Calculated properties

At the DFT (PBE) level, TiTaGe₄ (space group F222, No. 22) ((100) biaxial strain, ε = +1%) shows a maximum first-shell Ta–neighbour separation r_max of 2.941 Å and a strain perpendicular to the (100) plane of -0.568 %.
According to HSE06 hybrid DFT, CrSi2 (space group Fm-3m) has a maximum local spin moment of 3.365 μ_B.
According to SevenNet-0 (machine-learned potential), BiSbO4 (space group P21/c) (remark: without LO-TO splitting) has a highest phonon wavenumber at q = 0 (without LO–TO splitting) of 729 cm^-1. In the lab, BiSbO4 (C2/c) shows a highest zone-centre phonon of 783 cm⁻¹ (powder, Raman).
According to DFT (PBE), Mn2P (space group P-62m) (no spin) has a density of states within about 0.2 eV of the Fermi energy of 1.127 states/eV per atom and a total energy relative to the ferromagnetically initialized calculation of 152.2 meV per Mn atom.
According to rev-vdW-DF2, SnZr3O8 (space group Amm2) has an electron effective mass m* of 0.63 m₀.
According to PET-OMat-S (machine-learned potential), CuAu-ordered Ga2SbAs (space group P-4m2) (remark: without LO-TO splitting) has a highest phonon wavenumber at q = 0 (without LO–TO splitting) of 231 cm^-1.
At the DFT (PBE) level, NbSiC₂ (space group P6₃mc, No. 186) shows a formation energy of 0.10 eV atom⁻¹.
At the DFT (PBEsol) level, CaI2 (space group Pnnm) shows an electron effective mass m* of 0.63 m₀.
According to r2SCAN meta-GGA, wurtzite gallium(III) nitride (in the AlN lattice) has a theoretical energy band gap of 2.98 eV. As measured, unstrained GaN (P63mc) has a band gap of 3.4 eV (bulk).
At the HSE06@PBE level, h-boron nitride (space group P6₃/mmc, No. 194) ((0001) biaxial strain, ε = -2%) shows a theoretical minimum direct energy gap of 4.981 eV. In experiments on BN (hexagonal (h-BN), P63/mmc), the smallest direct gap is 6.4 eV (film, 300 K, photocurrent spectroscopy).
According to PBE+D3, In₄Se₃S (space group P3m1, No. 156) (remark: doubtful: it includes the strain energy of another functional's geometry) has a formation energy of -0.55 eV atom⁻¹.
According to MACE-MPA-0 (machine-learned potential), α-quartz GeO2 (space group P3121) (+0.75% uniaxial strain along [11-20]) has a strain energy per atom of 0.127 meV atom⁻¹ and an applied uniaxial stress (σ > 0 for tension) of 0.375 GPa.
According to r2SCAN meta-GGA, In6AlGaS8 (space group Amm2) has a crystal density of 4.193 g/cm^3, an average nearest-neighbor distance ⟨d_NN⟩ of 2.476 Å, a length of lattice vector a of 11.22 Å, a b lattice parameter of 11.70 Å, a c of 6.287 Å and an average nearest-neighbor distance at the 2-coordinate S site of 2.385 Å.
At the DFT (PBE) level, TiNb₃Ru₄ (space group P4/mmm, No. 123) shows a length of lattice vector a of 6.361 Å, a c of 3.083 Å, a crystal density of 9.727 g/cm^3, an average nearest-neighbor distance ⟨d_NN⟩ of 2.688 Å, a minimum first-shell distance around Nb of 2.728 Å and a maximum first-shell Nb–neighbour separation r_max of 3.181 Å.
At the DFT (PBEsol) level, Ti3Co3Ge2Si (space group P-6) (at 12 GPa) shows a relative change in volume ΔV/V_0 of -5.369 %.
According to PBE+U, RbK₇Mn₂O₆ (space group C2/m, No. 12) has a formation energy of -1.47 eV atom⁻¹.
According to DFT (PBEsol), SnGeSi₂O₈ (space group P1, No. 1) (-0.8% [001] uniaxial strain) has a theoretical minimum direct energy gap of 2.970 eV.
At the SCAN level, HfV₃O₈ (space group Pm, No. 6) shows a magnetic moment of 0.25 μB per atom.
According to rev-vdW-DF2, NbReS₄ (space group P6̄m2, No. 187) has a cell volume per atom of 18.3 Å3/atom.
At the DFT (PBEsol) level, Y₂AlAs₃ (space group P6̄m2, No. 187) shows a formation energy of -0.94 eV atom⁻¹.
According to DFT-LDA, Pb₃HfTi₂O₉ (space group Pmm2, No. 25) (remark: doubtful) has a hole effective mass m_h* harmonically averaged over directions of 0.469 m₀.
According to revPBE+D3, Al5P4Bi (space group I-4) has a hole effective mass m_h* harmonically averaged over directions of 0.327 m₀, a Voigt–Reuss–Hill shear modulus of 42.86 GPa, an E_Hill of 108.4 GPa, a C11 of 123.9 GPa and a C12 of 47.89 GPa.
According to PET-MAD-S 1.6 (machine-learned potential), β-silicon nitride ((0001) plane strained biaxially by +1.5%, remaining dimensions unchanged) has a strain energy per atom of 8.299 meV atom⁻¹ and a ⟨σ_∥⟩ (tension positive) of 8.324 GPa.
At the DFT (PBEsol) level, Cd₃SeTe₂ (space group P3̄m1, No. 164) (at p = 1.5 GPa) (remark: doubtful) shows a density of states within about 0.2 eV of the Fermi energy of 0.345 states/eV per atom.